Compound  Space group  Functional  Remark  Result  experimental value
B5 Ba1 K1 O9  P2₁/c  r2SCAN0  -  lattice constant a 6.661 Å; lattice constant b 14.465 Å; lattice constant c 8.459 Å; cell angle β 104.56 degrees  -
B1 Co1  Pnma  rev-vdW-DF2  -  lattice constant a 5.144 Å; lattice constant b 3.059 Å; lattice constant c 3.901 Å  a = 5.25, b = 3.042, c = 3.956 Å (powder X-ray diffraction, on the paper's own axes)
F2 S3 Sn1 Sr2  Pnma  DFT (r2SCAN)  -  lattice constant a 5.965 Å; lattice constant b 18.905 Å  a = 5.936, b = 18.842, c = 5.949 Å (diffraction, on the paper's own axes)
α-Bi₂Mo₃O₁₂  -  PBE+D3  D3 may have made this false; it relaxed far from the starting structure  lattice constant a 7.526 Å; lattice constant b 11.762 Å; lattice constant c 11.820 Å; cell angle β 109.25 degrees  -